| formula | symmetry | system | method | remark | result | lab value |
|---|---|---|---|---|---|---|
| NaLa₂CsTe₄ | P2/m, No. 10 | - | GW (G0W0 from PBE) | - | calculated minimum direct band gap 2.299 eV | - |
| Cu₆SiO₈ | F4̄3m, No. 216 | - | r2SCAN | - | volume per atom 14.3 Å3/atom | - |
| gamma-Ge3N4 | Fd-3m | -2% uniaxial strain along [001] | PET-OMAD-S (machine-learned potential) | - | E(ε) − E(0) 3.357 meV atom⁻¹; σ_uniaxial (tensile > 0) -5.438 GPa | - |
| K₂ZnSiTe₄ | I4̄2m, No. 121 | - | HSE06 | - | calculated E_g 1.76 eV | - |
| wurtzite magnesium telluride | - | at 2 GPa | LDA | - | volume per atom 31.1 Å3/atom | MgTe (P63mc) at ambient pressure: volume 32.42 Å³/atom (diffraction) |
| AuAg₂Sn | P4/mmm, No. 123 | - | r2SCAN | - | electronic DOS in a window of about ±0.2 eV centered on the Fermi energy 0.297 states/eV per atom; average Fermi velocity 11.56 10⁵ m/s; directionally averaged bare plasma frequency 8.070 eV; intraband plasma energy for polarisation parallel to the basal plane 8.265 eV; Drude plasma energy ħω_p along the c axis 7.665 eV; direction-averaged resistivity scaling figure of merit (ρ_0λ) 9.708 10⁻¹⁶ Ω m² | - |
| SrRhGe₃ | I4mm, No. 107 | - | PBEsol | - | bulk modulus B 91 GPa | - |
| Ba2SrCaTe4 | Cmmm | - | PBEsol | - | bulk modulus B 35 GPa | - |
| BaIr₂As₂ | I4/mmm, No. 139 | - | LDA | - | E_form -0.61 eV per atom | - |
| Mg₂TiCd | P4/mmm, No. 123 | - | LDA | not the ground state | total magnetic moment per atom 0.00 Bohr magnetons per atom | - |
| KCdP | P6̄m2, No. 187 | - | HLE16 | - | calculated minimum direct band gap 1.131 eV | - |
| SrAuZnGa | R3m, No. 160 | - | BEEF-vdW | - | volume per atom 24.7 Å3/atom | - |
| HgAu₅Cu₂ | I4/mmm, No. 139 | - | r2SCAN+SOC | - | electronic DOS in a window of about ±0.4 eV centered on the Fermi energy 0.290 states/eV per atom | - |
| Lu₂TeH₄ | R3̄m, No. 166 | - | HSE06 | - | E_form -0.87 eV per atom | - |
| Zr₂AuCu | Cmmm, No. 65 | - | HSE06 | - | lowest optical phonon frequency at Γ (imaginary shown as negative) 69.82 cm-1 | - |
| cubic titanium trialuminide | - | +1% uniaxial strain along [110] | PBEsol | - | volume per atom 15.5 Å3/atom | - |
| KNaTl₂I₄ | P2/m, No. 10 | - | HISS+SOC | - | calculated E_g 3.40 eV | - |
| Ga3C | R-3m | on the lattice of Al3C | LDA (VWN) | - | electronic DOS in a window of about ±0.2 eV centered on the Fermi energy 0.319 states/eV per atom; average Fermi velocity 8.824 10⁵ m/s | - |
| ScInSe₂O₆F₂ | Pm, No. 6 | - | r2SCAN+D3(BJ)-ATM | - | calculated minimum direct band gap 4.202 eV | - |
| PdSbAs | Pmn21 | +0.8% biaxial strain in the (001) plane | r2SCAN | without LO-TO splitting | highest Γ-point phonon frequency 221 cm-1 | - |
| TiAs₂O₆H₂ | P3̄, No. 147 | - | rVV10 | - | ρ 3.694 g cm⁻³; mean NN distance 1.669 angstrom; cell length a 5.211 angstrom; cell length c 5.652 angstrom; d_avg (H site to first-shell neighbours) 1.517 angstrom | - |
| Ba₂TlTaO₆ | Fm3̄m, No. 225 | - | PBEsol | - | lowest optical phonon frequency at Γ (imaginary shown as negative) -111.7 cm-1; relative permittivity ε_r (electronic contribution, averaged over directions) 5.307; isotropically averaged refractive index n(λ → ∞) 2.304; linear birefringence (e-ray index minus o-ray index) 0.000 | - |
| CaMgZn₂Al | I4̄m2, No. 119 | -1.5% biaxial strain in the (001) plane | PBEsol | doubtful | E(ε) − E(0) 2.753 meV atom⁻¹ | - |
| ZrPd₂ | Fddd, No. 70 | - | PBEsol | - | lowest optical phonon frequency at Γ (imaginary shown as negative) 42.71 cm-1; λ 0.198; electronic mean free path at T = 300 K 13.81 nm | - |